Within PBE+D3(BJ), a two-dimensional (2D) nanosheet of 4H-SnS₂ (4 layers) (remark: doubtful) is found to have an electron affinity of 5.33 eV. Measurements on SnS2 (P-3m1) find an electron affinity of 4.2 eV. rutile IrO₂ was studied in DFT-LDA, where its volume equals 10.3 Å³ per atom. When it is measured, the volume is 10.68 Å³/atom (diffraction). Within r2SCAN+D3(BJ), neutral antisite vanadium on the molybdenum sublattice in VMoS₂Te₂ in P3m1, trigonal (24-atom cell, from the pure elements) (remark: doubtful: it includes the strain energy of another functional's geometry) is found to have a defect formation enthalpy ΔH_f of -0.17 eV. The (11-20) surface of ZrMoN2 in P-6m2 (9.0 Å film) was studied in rev-vdW-DF2, where its work function φ equals 3.95 eV. Within DFT (PBEsol), YLaO₃ in P3m1, trigonal is found to have a lattice parameter a of 3.782 Å, a length of lattice vector c of 5.918 Å, a crystallographic density D_x of 6.246 g/cm3, an average nearest-neighbour interatomic distance of 2.309 Å and a minimum atomic pair distance r_min of 2.202 Å. A two-dimensional (2D) nanosheet of TiSSe in P6₃mc, hexagonal (4 layers) was studied in PBE+D3(BJ), where its cleavage energy equals 0.52 J/m2. A neutral Fe vacancy (site 3 of 3) in Fe7Ru in P-6m2 (24-atom cell) was studied in DFT-LDA (remark: doubtful), where its spin polarisation in the vicinity of the Fermi level equals 2.18 %, its M_tot per cell equals 5.216 μB and its maximum site-projected spin moment equals 1.016 μB. Ga_Sn (8-fold site) in Sn₃Ba₅ in Fmmm, orthorhombic (1 in 12) was studied in MACE-MPA-0 (machine-learned potential), where its substitution energy E_sub equals 1.21 eV. Within PBE0, In2AlN3 in P3m1 is found to have a calculated largest E_g near the Fermi energy of 2.098 eV and a calculated energy separation between the highest filled and lowest empty states of 2.098 eV. The (110) surface of InGaP2 in Pmn21 (3.6 Å film) was studied in DFT (PBEsol), where its average nearest-neighbour interatomic distance equals 2.316 Å, its slab thickness d between the centres of the outermost atoms equals 3.334 Å and its minimum atomic pair distance r_min equals 2.200 Å. Within DFT (PBE), a (101̄0) slab of hexagonal GaP (6.7 Å film) is found to have a calculated bandgap energy of 1.56 eV. Experiment gives GaP (P63mc) a band gap of 2.19 eV (nanostructure, film, 10 K, photoluminescence excitation). Within rev-vdW-DF2, MoW₂S₃Se₃ in Cm, monoclinic is found to have a harmonic mean of the directional hole effective masses of 0.745 m0.